First-principles data

compound; space group; case; functional; remark; result; measured
Br6 Ge1 Mn2; C2/m, #12; substitutional sulfur on the bromine site (next to 2 Ge and 1 Mn), substituted fraction x = 1/24; rVV10; -; "total magnetic moment per cell 39 μB; largest local magnetic moment (spin contribution) 4.503 μB"; -
As1 Ge1 P1 Zn1; Cc, #9; -; PET-MAD-S 1.6 (machine-learned potential); -; ΔE_f -0.26 eV/atom; -
Ge1 Ta1; P2_13, #198; -; rev-vdW-DF2; -; DOS within ~0.4 eV of E_F 0.383 states/eV per atom; -
Cd1 Sb1 Tl1; -; thin (010)-oriented layer, thickness ≈ 10 Å, In substituted for the outermost Tl; DFT (PBEsol); -; ionization energy 4.13 eV; -
Hf1 Rh1 Si1; Pnma, #62; -; HSE03; -; DOS within ~0.4 eV of E_F 0.523 states/eV per atom; -
Rh3Co4; I4/mmm; Cu substituting for Co (site 2 of 2), 1 in 20; DFT (PBEsol); -; "unit cell dimension a 2.607 Å; c 24.55 Å; average distance from the dopant site to its 12 nearest neighbors 2.558 Å; per-atom volume change ΔV/V_0 0.257 %"; -
In2 O1 Y6; Fm-3m, #225; neutral oxygen interstitial, 36 atoms/cell; DFT (r2SCAN); -; DOS within ~0.4 eV of E_F 0.807 states/eV per atom; -
Pt2 Sc1 Zn1; I-4m2, #119; -; hybrid DFT (HSE06); -; theoretical energy band gap 0.00 eV; -
BaSe3; Cmcm; (001) surface, 8.8 Å film; DFT (PBEsol); -; theoretical E_g (direct) 0.632 eV; bulk BaSe3 (P-421m): smallest direct gap 1.7 eV (powder, optical absorption edge)
Hf1 N6 Ti1 Zr4; P3m1, #156; -; r2SCAN+SOC; -; DOS within ~0.4 eV of E_F 0.333 states/eV per atom; -
C1 Hf4 N1(100) slab; I4_1md, #109; 11.3 Å thin film; BEEF-vdW; -; DOS within ~0.2 eV of E_F 0.662 states/eV per atom; -
MoRhP; Pnma; -; hybrid DFT (HSE06); doubtful: it includes the strain energy of another functional's geometry; ΔE_f -0.77 eV/atom; -
Sc4PdZnAl2; R-3m; neutral Sc-on-Zn antisite, 32-atom cell, from the pure elements; DFT (r2SCAN); -; E_f 1.17 eV; -
I2 Zr1; -; substitutional sulfur on the iodine site (site 1 of 2) in a sheet, substituted fraction x = 1/24; SevenNet-0 (machine-learned potential); -; substitution energy -0.98 eV; -
Mg4ScRh5; P4/mmm; Al substituting for Mg (next to 5 Mg, 8 Rh and 1 Sc), 1 in 16; hybrid DFT (HSE06); -; DOS within ~0.4 eV of E_F 0.328 states/eV per atom; -
O8 V2 Zn3; Cmce, #64; substitutional zirconium on the vanadium site, substituted fraction x = 1/4; TM; doubtful: the moment doesn't fit the electron count, so bands are partly filled on this k-mesh; "theoretical maximum bandgap in the neighbourhood of the Fermi energy 2.825 eV; theoretical E_gap (HOMO-LUMO) 0.000 eV"; undoped O8 V2 Zn3 (Cmce): band gap 2.96 eV (powder, UV-vis absorption edge with integrating sphere)
C5 Ta3 V2; R-3m, #166; neutral vacant carbon site (next to 6 V), 40 atoms/cell; DFT (r2SCAN); -; DOS within ~0.4 eV of E_F 0.418 states/eV per atom; -
Fe4Pt3Ni; P4/mmm; -; SOGGA; doubtful: it includes the strain energy of another functional's geometry; ΔE_f -0.14 eV/atom; -
Nb2 W1; -; thin (001)-oriented layer, film thickness ~10 Å; vdW-DF; -; theoretical energy band gap 0.00 eV; -
ordered In0.8Al0.2P0.8Sb0.2; Imm2, #44; -; hybrid DFT (HSE06); -; "theoretical maximum bandgap in the neighbourhood of the Fermi energy 0.968 eV; theoretical E_gap (HOMO-LUMO) 0.968 eV"; -
S2 Ta1; R-3m, #166; -; r2SCAN+rVV10; -; DOS within ~0.4 eV of E_F 0.459 states/eV per atom; -
columbite TiO2; -; substitutional silver on the titanium site, substituted fraction x = 1/8; DSH; -; "theoretical maximum bandgap in the neighbourhood of the Fermi energy 1.884 eV; theoretical E_gap (HOMO-LUMO) 1.723 eV; total magnetic moment per cell 1 μB; largest local magnetic moment (spin contribution) 0.371 μB"; TiO2 (Pbcn): optical gap 3.18 eV (nanostructure, roughly, taken as an indirect gap, at an unstated temperature, by EELS and diffuse reflectance, on a nanocrystalline powder)
TaPtCuZn; F-43m; (110) surface, 4.3 Å film; AM05; -; theoretical energy band gap 0.00 eV; -
B1 Ga1 Ta4(101) slab; P4/mcc, #124; 9.6 Å thin film; HSE12; -; DOS within ~0.2 eV of E_F 0.443 states/eV per atom; -